Simulation summary

Heusler TaRu₂Al in Fm3̄m, cubic, at a pressure of 10 GPa | PBE | lattice constant a: 6.105 Å | theoretical density: 11.97 g/cc | mean NN distance: 2.644 Å | shortest Ta–neighbor distance in the first coordination shell: 2.644 Å | maximum first-shell bond length around tantalum: 2.644 Å | (V − V_0)/V_0: -3.722 %; vs measured: TaRu2Al (Fm-3m) at ambient pressure: a = 6.13 Å (powder X-ray diffraction)